Simulation summary

Task: estimate the GGA-PBEsol result for TaCoNiCu [No. 47].
Answer: lowest zone-center optical phonon frequency (negative if imaginary) 135.7 cm⁻¹

Q: What does GGA-PBEsol give for Zn4OTe3 [No. 215] (+1.5% biaxial strain in the (001) plane)?
A: The lowest zone-center optical phonon frequency (negative if imaginary) is 55.68 cm⁻¹.

Task: estimate the r²SCAN result for TaAlPt4 [No. 216].
Answer: lowest zone-center optical phonon frequency (negative if imaginary) -111.6 cm⁻¹

Q: What does GGA-PBEsol give for Mo3Cr [No. 71] (+2% biaxial strain in the (001) plane)?
A: The lowest zone-center optical phonon frequency (negative if imaginary) is 136.2 cm⁻¹.

Q: What does SevenNet-l3i5 (machine-learned potential) give for ZnB2O4 [Cccm]?
A: The lowest zone-center optical phonon frequency (negative if imaginary) is -105.6 cm⁻¹.

Task: estimate the r2SCAN+D3(BJ) result for 2H-SnS2 [P-3m1].
Answer: lowest zone-center optical phonon frequency (negative if imaginary) 209.0 cm⁻¹, average lattice thermal conductivity at room temperature 11.76 W/mK, phonon thermal conductivity perpendicular to the c-axis at room temperature 16.53 W/mK and average κL at room temperature (isotopically pure) 12.03 W/mK
When SnS2 (P-3m1) is measured, the thermal conductivity is 3.45 W/(m K) (nanostructure, 16 nm, in the basal plane, 295 K, microfabricated thermoelectric measurement platform).

Q: What does r²SCAN give for MgZrN2 [R-3m] (-2% biaxial strain in the (0001) plane)?
A: The lowest zone-center optical phonon frequency (negative if imaginary) is 172.5 cm⁻¹, the average lattice thermal conductivity at room temperature is 22.95 W/mK, the phonon thermal conductivity perpendicular to the c-axis at room temperature is 26.68 W/mK, the phonon thermal conductivity along the c-axis at room temperature is 15.48 W/mK and the average κL at room temperature (isotopically pure) is 24.07 W/mK.

Q: What does GGA-PBEsol give for ZrNbTi2Si4 [No. 6]?
A: The lowest zone-center optical phonon frequency (negative if imaginary) is 149.7 cm⁻¹, the total EPC strength λ is 0.335 and the average distance an electron travels between collisions at room temperature is 6.176 nm.

Task: estimate the GGA-PBEsol result for ordered Co2Ge0.5Si0.5 [No. 123].
Answer: lowest zone-center optical phonon frequency (negative if imaginary) 107.1 cm⁻¹

Q: What does GGA-PBEsol give for ordered RhCd0.5Mg1.5 [No. 65]?
A: The lowest zone-center optical phonon frequency (negative if imaginary) is 58.68 cm⁻¹.

Task: estimate the r²SCAN result for Rb2SCl6 [No. 225] (on the lattice of Rb2SeCl6).
Answer: lowest zone-center optical phonon frequency (negative if imaginary) 47.25 cm⁻¹, mean high-frequency relative permittivity 3.314, n_avg (long-wavelength limit, mean over directions) 1.821 and signed birefringence (nε − nω) 0.000

Task: estimate the rVV10 result for TlF [P4/nmm] (at 0.5 GPa).
Answer: lowest zone-center optical phonon frequency (negative if imaginary) 39.11 cm⁻¹

Q: What does GGA-PBEsol give for VNO [No. 14]?
A: The lowest zone-center optical phonon frequency (negative if imaginary) is 191.5 cm⁻¹.

Q: What does r2SCAN+D3(BJ) give for Zr2SiAsTe2 [P-4m2]?
A: The lowest zone-center optical phonon frequency (negative if imaginary) is 68.05 cm⁻¹.

Q: What does GGA-PBEsol give for Cd2PbS2Te [I-4m2] (on the lattice of Cd2HgS2Te)?
A: The lowest zone-center optical phonon frequency (negative if imaginary) is -35.27 cm⁻¹.

Q: What does r2SCAN+D3(BJ) give for Zn2SiGeSe6 [No. 146]?
A: The lowest zone-center optical phonon frequency (negative if imaginary) is 61.31 cm⁻¹.

Q: What does MACE-MPA-0 (machine-learned potential) give for PbMnF6 [R-3] (on the lattice of PbReF6) (remark: doubtful)?
A: The lowest zone-center optical phonon frequency (negative if imaginary) is 48.52 cm⁻¹.

Task: estimate the r²SCAN result for Li4HCl2Br [No. 10].
Answer: lowest zone-center optical phonon frequency (negative if imaginary) -137.9 cm⁻¹, mean high-frequency relative permittivity 3.004 and n_avg (long-wavelength limit, mean over directions) 1.733

Task: estimate the r²SCAN result for ScCoFeGe2 [No. 119] (-0.75% biaxial strain in the (001) plane).
Answer: lowest zone-center optical phonon frequency (negative if imaginary) 136.7 cm⁻¹

Q: What does GGA-PBEsol give for Sc2TiAlC [No. 123]?
A: The lowest zone-center optical phonon frequency (negative if imaginary) is 189.6 cm⁻¹, the e-ph resistivity at room temperature (I ∥ ab) is 34.14 μΩ-cm, the phonon-limited resistivity along the c axis at room temperature is 25.90 μΩ-cm, the total EPC strength λ is 0.224 and the average distance an electron travels between collisions at room temperature is 7.085 nm.

Task: estimate the MACE-MPA-0+D3(BJ) (machine-learned potential) result for HfPt3S8 [No. 164].
Answer: lowest zone-center optical phonon frequency (negative if imaginary) 19.85 cm⁻¹

Q: What does HSE12s give for FeCd2Ag [P4/mmm] (+1% biaxial strain in the (001) plane) (remark: doubtful)?
A: The lowest zone-center optical phonon frequency (negative if imaginary) is 71.43 cm⁻¹.

Task: estimate the r²SCAN result for BaZrP2O8 [P-3m1].
Answer: lowest zone-center optical phonon frequency (negative if imaginary) -60.47 cm⁻¹

Task: estimate the MACE-MPA-0 (machine-learned potential) result for CuAuAgIn [No. 119].
Answer: lowest zone-center optical phonon frequency (negative if imaginary) 81.29 cm⁻¹

Q: What does PET-OMat-S (machine-learned potential) give for NaGaO2 [No. 122]?
A: The lowest zone-center optical phonon frequency (negative if imaginary) is 135.6 cm⁻¹.

Q: What does PET-OMAD-S (machine-learned potential) give for SrAuCuSi2 [I-4m2] (+0.8% uniaxial strain along [001])?
A: The lowest zone-center optical phonon frequency (negative if imaginary) is 70.98 cm⁻¹.

Task: estimate the GGA-PBEsol result for B6Sb5P [P31m].
Answer: lowest zone-center optical phonon frequency (negative if imaginary) 97.61 cm⁻¹

Task: estimate the r²SCAN result for PbWF6 [No. 225].
Answer: lowest zone-center optical phonon frequency (negative if imaginary) -30.78 cm⁻¹

Q: What does r²SCAN give for ScAgPb [No. 216]?
A: The lowest zone-center optical phonon frequency (negative if imaginary) is 134.6 cm⁻¹.

Task: estimate the MACE-MPA-0 (machine-learned potential) result for CaAgO2 [No. 123] (on the lattice of SrAgO2).
Answer: lowest zone-center optical phonon frequency (negative if imaginary) -138.1 cm⁻¹

Q: What does r²SCAN give for CaLa2VO6 [No. 148]?
A: The lowest zone-center optical phonon frequency (negative if imaginary) is 65.96 cm⁻¹.

Q: What does r²SCAN give for ZnTa2N4 [Fd-3m]?
A: The lowest zone-center optical phonon frequency (negative if imaginary) is -153.8 cm⁻¹.